DFT results

Ga5In3Se8, ultrathin sheet / LDA / calculated VBM–CBM gap 1.79 eV
C2CrN3Zr4 [I4/mmm] / r²SCAN / heat of formation -1.38 eV/atom
calomel (ClHg) / HSE06@PBE / calculated smallest direct gap 3.846 eV
ClCu4I3 [Cm], +3.6% shear deformation between [001] and [010] / PBE / harmonic mean of the directional hole effective masses 0.571 m₀
SiO2 [C2221], -4.5% biaxial strain in the (100) plane, other dimensions held / MACE-MPA-0 (machine-learned potential) / E_strained − E_unstrained 19.86 meV/atom / mean in-plane stress (negative in compression) -4.544 GPa
MoTaN2 [P4/mmm] / PBE (remark: doubtful: it includes the strain energy of another functional's geometry) / heat of formation -0.47 eV/atom
Cl4HgZn, ultrathin sheet, in-plane uniaxial ε = +3%, ⊥ shortest lattice translation, other dimensions kept constant / HSE06@PBE / calculated smallest direct gap 3.822 eV
CuAu-ordered AsGa2P / GFN1-xTB (tight binding) / lowest q = 0 optical phonon frequency ν_opt (minus sign if imaginary) 75.24 cm-1
O6Pb2RuSn [P4/mmm] / MACE-MPA-0 (machine-learned potential) / mean atomic volume 13.4 Å³/atom
GaAlPAs [P3m1], -0.5% biaxial strain in the (0001) plane / LDA / effective mass of electrons 0.31 m₀
Ag2ZnSiH8 [P3m1] / AM05 (remark: doubtful: it includes the strain energy of another functional's geometry) / heat of formation 0.40 eV/atom
BrCl2CsPb perovskite [P4/mmm], under biaxial strain of -3% in the (100) plane / r²SCAN / c-axis length 5.780 Å / theoretical density 4.489 g/cm3 / average nearest-neighbor distance 3.042 Å / shortest Cl–X distance (X in the first shell) 2.747 Å / maximum first-shell Cl–neighbour separation r_max 2.859 Å / ε_⊥ (normal to the (100) plane) 0.952 %
CdHgS2 [Ima2] / PBEsol / E − E(R3m ordering) 0.128 meV/atom
Al2Ga3N5 [R3m], +1.5% biaxial strain parallel to (0001), zero out-of-plane strain / PBEsol / harmonic mean of the directional hole effective masses 0.528 m₀ / E_strained − E_unstrained 7.346 meV/atom / mean in-plane stress (negative in compression) 7.019 GPa
Al3As7Ga4 [Cm], under biaxial strain of +1.2% in the (100) plane / HSE06@PBE / calculated smallest direct gap 1.725 eV
BrCrO, ultrathin sheet, in-plane ε_xx = ε_yy = +3% / PBEsol / E_vac − E_VBM 5.41 eV
GeO8Si2Zr [Pm] / SevenNet-0 (machine-learned potential) / lowest q = 0 optical phonon frequency ν_opt (minus sign if imaginary) 123.8 cm-1
GeO3Zn2 [P63mc] / PBEsol (remark: without LO-TO splitting) / top zone-centre optical mode 498 cm-1
InBP2 [P3m1] / LDA / density of electronic states g(E) within roughly 0.2 eV on either side of the Fermi level 0.143 states/eV per atom
InAu2Sn [F-43m] / RPBE / density of electronic states g(E) within roughly 0.2 eV on either side of the Fermi level 0.480 states/eV per atom / ⟨v_F⟩ 11.15 10⁵ m/s
Heusler Cu2InLa, [111] axis strained uniaxially by -1.5% / WC / density of electronic states g(E) within roughly 0.2 eV on either side of the Fermi level 0.379 states/eV per atom / ⟨v_F⟩ 5.294 10⁵ m/s / E_strained − E_unstrained 1.532 meV/atom / uniaxial normal stress (compression negative) -1.728 GPa
HfTi3O8 [Cm], +2.4% shear strain between [001] and [010] / PBEsol / E_strained − E_unstrained 1.055 meV/atom / τ_shear 1.130 GPa
LuNbO4 [P-4m2] / PBE / theoretical density 7.970 g/cm3 / average nearest-neighbor distance 2.076 Å / unit-cell edge length a 3.574 Å / c-axis length 5.413 Å / ⟨d_NN⟩ (Lu site, 4-fold coordination) 2.146 Å
pyrochlore La2O7Ti2, uniaxially strained by +3% along [110], zero transverse strain / PET-OMAD-S (machine-learned potential) / E_strained − E_unstrained 6.219 meV/atom / uniaxial normal stress (compression negative) 4.438 GPa
As3B2Ga [Imm2] / PET-OMat-S (machine-learned potential) / lowest q = 0 optical phonon frequency ν_opt (minus sign if imaginary) 104.5 cm-1
Ti7C2N5 [C2/m], C2/m order with 48% unlike pairs / PBE / mean atomic volume 9.7 Å³/atom
cubic O3PbZr / PBE / effective mass of electrons 0.28 m₀
CNbSiV [R3m] / MACE-MPA-0 (machine-learned potential) / lowest q = 0 optical phonon frequency ν_opt (minus sign if imaginary) 133.6 cm-1
Fe2Y [P63/mmc], ferromagnetic / PBE / magnetic moment per atom 0.97 Bohr magnetons per atom [observed: Fe2Y (Fd-3m): saturation moment per atom 0.97 μB]
FeZn13 [C2/m], -1% biaxial strain in the (001) plane / PBE / mean atomic volume 14.5 Å³/atom [observed: unstrained FeZn13 (C2/m): volume 14.66 Å³/atom (293 K, diffraction)]
Ge2O6TaTi [Fm-3m], under an applied pressure of 4 GPa / PBEsol / calculated VBM–CBM gap 0.00 eV
AuCs [Pm-3m], cell parameters taken from RbAu / PET-OMAD-S (machine-learned potential) (remark: without LO-TO splitting) / top zone-centre optical mode 72 cm-1